DFT results

DFT-PBEsol predicts that YHg [Pm-3m] (+1% biaxial strain in the (001) plane) has a DOS within ~0.2 eV of E_F of 1.155 states/eV per atom, an average band velocity magnitude at E_F of 3.220 10⁵ m/s, an energy relative to the unstrained structure of 1.359 meV/atom and an average in-plane stress (tensile positive) of 0.835 GPa.

rev-vdW-DF2 predicts that ZnMgO2 [R-3m, No. 166] has a crystallographic density D_x of 4.332 g/cm3, an average nearest-neighbor distance of 1.965 Å, an a-axis lattice constant of 3.404 Å, a unit-cell parameter c of 27.89 Å and an average of the 4 shortest interatomic distances from the Mg site of 2.012 Å.

DFT-r2SCAN gives Pb2FeBiO6 [Fm-3m] (at 5 GPa) (remark: not the ground state) a DOS within ~0.2 eV of E_F of 0.146 states/eV per atom, a spin polarization ratio near the Fermi energy of 31.14 % and a max. atomic spin moment m_s of 2.931 μB.

DFT-PBEsol gives Al6Cu4NiRu [P2/m, No. 10] a calculated band gap of 0.00 eV.

MACE-MPA-0 (machine-learned potential) gives alpha-GeTe [R3m, No. 160] (biaxially strained by +3% in the (0001) plane, cell otherwise fixed) a frequency of the lowest Γ-point optical mode (negative values denote imaginary frequencies) of 101.1 1/cm.

LAK gives SiC [P-6m2, No. 187] (under uniaxial strain of +1% in the [1-100] direction) an electron effective mass m* of 0.45 m_0. Measurements on unstrained SiC (alpha, wurtzite, P63mc) find an electron mass of 0.6 m_e (300 K).

MACE-MPA-0 (machine-learned potential) predicts that Sn2GeSiO8 [Pmmm, No. 47] (under uniaxial strain of -0.8% in the [100] direction) has an energy relative to the unstrained structure of 0.653 meV/atom and a σ_uniaxial (tensile > 0) of -2.427 GPa.

DFT (LDA) predicts that klockmannite CuSe [P63/mmc, No. 194] has a DOS within ~0.4 eV of E_F of 0.338 states/eV per atom.

DFT-PBE gives MgNiO2 [P3m1] a formation energy of -1.66 eV/atom.

DFT-PBEsol gives SrCaO4 [I422, No. 97] (using the BaSrO4 cell parameters) an average nearest-neighbor distance of 1.908 Å and an average of the 8 shortest interatomic distances from the Ca site of 2.698 Å.

DFT-PBEsol gives PdRuSi4 [R-3m, No. 166] a DOS within ~0.2 eV of E_F of 0.347 states/eV per atom.

DFT-r2SCAN predicts that AlInAsSb [P3m1, No. 156] has a volume per atom of 28.8 Å³/atom.

SevenNet-l3i5 (machine-learned potential) gives Ag4Pt [Immm, No. 71] a volume per atom of 17.5 Å³/atom.

PBE+U gives In3Au3Gd [Pmmn, No. 59] a max. atomic spin moment m_s of 6.950 μB.

PET-OMat-S (machine-learned potential) gives cubic PbCsCl3 a volume per atom of 37.7 Å³/atom. As measured, PbCsCl3 (Pm-3m) has a volume of 35.22 Å³/atom (diffraction).

DFT-r2SCAN gives Al2PdLi [Fm-3m, No. 225] (P = 5 GPa) an a-axis lattice constant of 5.983 Å, a crystallographic density D_x of 5.190 g/cm3, an average nearest-neighbor distance of 2.591 Å and an average of the 8 shortest interatomic distances from the Al site of 2.591 Å. As measured, Al2PdLi (Fm-3m) at ambient pressure has a = 6.046 Å (diffraction).

PET-OMat-S (machine-learned potential) gives InTh2 [I4/mcm, No. 140] (remark: without LO-TO splitting) a highest-frequency Γ mode without LO–TO splitting of 168 1/cm.

DFT-PBE gives Ba3B2N4 [P212121, No. 19] a calculated band gap of 2.59 eV.

MACE-MPA-0 (machine-learned potential) predicts that AlGaP2 [R3m, No. 160] ((0001) biaxial strain, ε = +1.5%) has a volume per atom of 21.3 Å³/atom.

DFT-PBE predicts that LuF3 [P-3m1, No. 164] (under uniaxial strain of -2.4% in the [0001] direction) (remark: doubtful) has a calculated E_g^dir of 7.727 eV.

DFT-PBEsol predicts that Zr3SiO8 [P2/m, No. 10] has a volume per atom of 11.5 Å³/atom.

DFT (LDA) gives GaPtMg2 [F-43m, No. 216] (using the Li2PtGa cell parameters) a DOS within ~0.2 eV of E_F of 0.229 states/eV per atom and an average band velocity magnitude at E_F of 10.49 10⁵ m/s.

DFT-r2SCAN gives MnTaB4 [R3m, No. 160] (remark: doubtful: it includes the strain energy of another functional's geometry) a formation energy of -0.43 eV/atom.

DFT-HSE06 gives Mo2S2SeTe [P3m1] (+2% uniaxial strain along [11-20], other dimensions held) a calculated E_g^dir of 0.784 eV.